Calculated properties

| formula | space group | case | functional | remark | calculated band gap [eV] | experimental value |
|---|---|---|---|---|---|---|
| ordered LaYO2I1.5Br0.5 | I4mm | constrained to the La2Bi2O4I3Br lattice | DSH | - | 5.51 | - |
| δ′-NbN | P63/mmc | +3% axial strain along [11-20] at fixed cross-section | HISS+SOC | - | 0.00 | unstrained NbN (δ, cubic, Fm-3m): band gap = 0 eV (a metal, no gap) |
| Hf6MoCu | Pmmm | constrained to the Ti6MoCu lattice | PBEsol | - | 0.00 | - |
| ordered Cs0.5K0.5InF3 | R3 | (10-10) plane strained biaxially by +2.4%, remaining dimensions unchanged | HSE06 | - | 4.28 | - |
| Ti4Te3SeH4I4 | R3m | - | HSE06 | - | 1.47 | - |
| Ti3Nb3Au2 | R32 | - | MS0 | - | 0.00 | - |
| La4O3 | I4/mmm | -1% isotropic strain within the (001) plane | AM05 | - | 0.00 | - |
| TaVNi12In2 | I4/mmm | - | PBEsol | - | 0.00 | - |
| Tl2SnF2Cl4 | C2/m | +1% isotropic strain within the (001) plane | vdW-DF-cx | - | 2.82 | - |
| Nb8Rh | Fmmm | - | SCAN+rVV10 | - | 0.00 | - |
| Ru12Al2In | I4/m | - | PBEsol | - | 0.00 | - |
| Ba2FeCu3Ga10 | Cm | - | r²SCAN | - | 0.00 | - |
| Mg2InVO6 | R3 | - | DSH | - | 4.20 | - |
| cubic Hf3N4 | I-43d | +3% biaxial strain in the (110) plane | HSE06 | - | 1.89 | unstrained Hf3N4 (I-43d): band gap = 2.05 eV (soft X-ray absorption and emission spectroscopy) |
| Co3Rh3Pt2 | Pmm2 | - | PBEsol | - | 0.00 | - |
| Fe4As3PSe4 | P-1 | P-1 ordering, 50% unlike pairs | HSE06 | - | 1.22 | - |
| KHf2PbO6 | C2/c | - | LDA | - | 0.00 | - |
| KCNS | Pbcm | +2% [100] uniaxial strain | HSE06@PBE | - | 5.18 | - |
| S | C2221 | - | LDA | - | 1.71 | S (native sulfur, Fddd): band gap = 2.6 eV (approximate) |
| NiAs-type AlP | P63/mmc | (11-20) plane strained biaxially by -2.25%, remaining dimensions unchanged | r²SCAN | - | 0.00 | unstrained AlP (F-43m): band gap = 2.45 eV (300 K, indirect absorption edge) |
| Ag3Cd2AsO6 | C2/m | strained +3.6% in shear between [010] and [100] | r²SCAN | - | 0.41 | - |
| Sc3RuGa2Zn3 | P-62m | - | PBEsol | - | 0.00 | - |
| V2MoO8 | P1 | ordered Cm structure | r²SCAN | doubtful: a label or description may not fit the structure that was computed | 0.65 | - |
| C14H8S2 | P21/c | on the lattice of C14H8Se2 | r2SCAN+D3(BJ) | - | 2.86 | unstrained C14H8S2 (P21/c): optical gap = 3.25 eV (powder, absorption edge in diffuse reflectance) |